DFT results

According to r2SCAN+U, Ca4TiO5 (space group I-4, No. 82) has a max. atomic moment of 1.30 μ_B, a spontaneous magnetization of 0.00 T and an energy of the lowest non-ferromagnetic order relative to the ferromagnetic state of -60 meV per magnetic atom.

According to r2SCAN+U, MnV4O5 (space group P63/mmc) has a max. atomic moment of 4.15 μ_B, a spontaneous magnetization of 0.00 T and an energy of the lowest non-ferromagnetic order relative to the ferromagnetic state of -418 meV per magnetic atom.

According to r2SCAN+rVV10, FeTe4 (space group Cmcm, No. 63) has a max. atomic moment of 2.56 μ_B, a spontaneous magnetization of 0.21 T, a magnitude of the spin polarisation of the Fermi-level density of states of 16 % and an energy of the lowest non-ferromagnetic order relative to the ferromagnetic state of 6 meV per magnetic atom.

According to r²SCAN, HfMn7Co16Si8 (space group Fm-3m, No. 225) has a max. atomic moment of 3.18 μ_B, a spontaneous magnetization of 1.21 T, a magnitude of the spin polarisation of the Fermi-level density of states of 100 % and an energy of the lowest non-ferromagnetic order relative to the ferromagnetic state of 52 meV per magnetic atom.

At the r2SCAN+rVV10 level, Ta2NiO4Se2 (space group Pm, No. 6) shows a max. atomic moment of 0.98 μ_B, a spontaneous magnetization of 0.01 T and a magnitude of the spin polarisation of the Fermi-level density of states of 14 %.

According to r²SCAN, ramsdellite manganese(IV) oxide (space group Pnma, No. 62) has a max. atomic moment of 2.46 μ_B, a spontaneous magnetization of 0.00 T and an energy of the lowest non-ferromagnetic order relative to the ferromagnetic state of -50 meV per magnetic atom. When MnO2 (rutile, P42/mnm) is measured, the ordered moment is 2.34 μB (for Mn, neutron scattering).

According to r²SCAN, Na2Ti5Se8 (space group C2/m, No. 12) has a max. atomic moment of 1.47 μ_B, a spontaneous magnetization of 0.22 T, a magnitude of the spin polarisation of the Fermi-level density of states of 100 % and an energy of the lowest non-ferromagnetic order relative to the ferromagnetic state of 7.7 meV per magnetic atom.

According to r²SCAN, Fe13Si2 (space group P-1, No. 2) has a max. atomic moment of 2.75 μ_B, a spontaneous magnetization of 2.19 T, a magnitude of the spin polarisation of the Fermi-level density of states of 30 % and an energy of the lowest non-ferromagnetic order relative to the ferromagnetic state of 55 meV per magnetic atom.

At the r2SCAN+U level, MgFeV4O12 (space group P2/m, No. 10) (remark: the magnetic order is undecided) shows a max. atomic moment of 3.38 μ_B, a spontaneous magnetization of 0.00 T and an energy of the lowest non-ferromagnetic order relative to the ferromagnetic state of 0.0 meV per magnetic atom.

At the r²SCAN level, hexagonal dicobalt germanide (space group P63/mmc, No. 194) shows a max. atomic moment of 1.58 μ_B, a spontaneous magnetization of 0.00 T, a magnitude of the spin polarisation of the Fermi-level density of states of 0.00 % and an energy of the lowest non-ferromagnetic order relative to the ferromagnetic state of -40.2 meV per magnetic atom.

According to r²SCAN, CoGaAl (space group I4/mmm, No. 139) has a max. atomic moment of 0.60 μ_B, a spontaneous magnetization of 0.00 T, a magnitude of the spin polarisation of the Fermi-level density of states of 0.00 % and an energy of the lowest non-ferromagnetic order relative to the ferromagnetic state of -9 meV per magnetic atom.

At the GGA-PBEsol level, V7CrGa4N4 (space group P63mc, No. 186) shows a max. atomic moment of 0.67 μ_B, a spontaneous magnetization of 0.08 T, a magnitude of the spin polarisation of the Fermi-level density of states of 12 % and an energy of the lowest non-ferromagnetic order relative to the ferromagnetic state of 5 meV per magnetic atom.

According to r2SCAN+U, Ni2SnO4 (space group Fd-3m, No. 227) has a max. atomic moment of 1.70 μ_B, a spontaneous magnetization of 0.00 T and an energy of the lowest non-ferromagnetic order relative to the ferromagnetic state of -4 meV per magnetic atom.

At the r²SCAN level, TiCo8 (space group I4/mmm, No. 139) shows a max. atomic moment of 1.80 μ_B, a spontaneous magnetization of 1.43 T and a magnitude of the spin polarisation of the Fermi-level density of states of 69 %.

At the r²SCAN level, Ti3Cr3SnGeSi (space group P-6, No. 174) shows a max. atomic moment of 2.41 μ_B, a spontaneous magnetization of 0.42 T, a magnitude of the spin polarisation of the Fermi-level density of states of 7 % and an energy of the lowest non-ferromagnetic order relative to the ferromagnetic state of 100 meV per magnetic atom.

At the r2SCAN+rVV10 level, TiTe (space group Pnma) shows a max. atomic moment of 0.97 μ_B, a spontaneous magnetization of 0.00 T, a magnitude of the spin polarisation of the Fermi-level density of states of 0.00 % and an energy of the lowest non-ferromagnetic order relative to the ferromagnetic state of -19 meV per magnetic atom.

At the r²SCAN level, Mn2NiGe (space group I-4m2, No. 119) shows a max. atomic moment of 3.60 μ_B, a spontaneous magnetization of 0.05 T, a magnitude of the spin polarisation of the Fermi-level density of states of 3 % and an energy of the lowest non-ferromagnetic order relative to the ferromagnetic state of -164 meV per magnetic atom.

According to r²SCAN, MnCoAl2 (space group P4/mmm) has a max. atomic moment of 2.89 μ_B, a spontaneous magnetization of 0.60 T, a magnitude of the spin polarisation of the Fermi-level density of states of 10 % and an energy of the lowest non-ferromagnetic order relative to the ferromagnetic state of 58 meV per magnetic atom.

According to r2SCAN+U, BaCuO2 (barium cuprate) (space group I41/amd, No. 141) has a max. atomic moment of 0.55 μ_B, a spontaneous magnetization of 0.00 T and an energy of the lowest non-ferromagnetic order relative to the ferromagnetic state of -166 meV per magnetic atom.

At the r2SCAN+rVV10 level, rhombohedral bismuth iron oxide (space group R3c, No. 161) shows a max. atomic moment of 3.74 μ_B, a spontaneous magnetization of 0.00 T and an energy of the lowest non-ferromagnetic order relative to the ferromagnetic state of -293 meV per magnetic atom. When it is measured, the ordered moment is 3.7 μB (perovskite, for Fe, neutron diffraction). When BiFeO3 (rhombohedral R3c) is measured, the saturation magnetisation is 0.0149 T (film, 298 K, weak ferromagnetism, maximum field 30 kOe, substrate contribution subtracted, magnetic hysteresis loop).

According to HSE06+D3, CoTa2O7 (space group C2/m) (remark: the magnetic order is undecided) has a max. atomic moment of 0.85 μ_B, a spontaneous magnetization of 0.00 T and an energy of the lowest non-ferromagnetic order relative to the ferromagnetic state of 0.0 meV per magnetic atom.

According to r2SCAN+U, FeInHf2O6 (space group P6/mmm, No. 191) (remark: the magnetic order is undecided) has a max. atomic moment of 4.01 μ_B, a spontaneous magnetization of 0.34 T, a magnitude of the spin polarisation of the Fermi-level density of states of 68 % and an energy of the lowest non-ferromagnetic order relative to the ferromagnetic state of 1 meV per magnetic atom.

According to r2SCAN+U, FeF3 (ferric fluoride) (space group I-4, No. 82) has a max. atomic moment of 3.91 μ_B, a spontaneous magnetization of 0.00 T and an energy of the lowest non-ferromagnetic order relative to the ferromagnetic state of -90 meV per magnetic atom. In experiments on FeF3 (Fd-3m), the ordered moment is 3.32 μB (for Fe, by neutron scattering). In experiments on FeF3 (R-3c), the saturation magnetisation is 0.004 T (300 K).

At the r2SCAN+U+rVV10 level, AgMnSbO4F2 (space group P-1, No. 2) shows a max. atomic moment of 2.54 μ_B, a spontaneous magnetization of 0.00 T and an energy of the lowest non-ferromagnetic order relative to the ferromagnetic state of -8 meV per magnetic atom.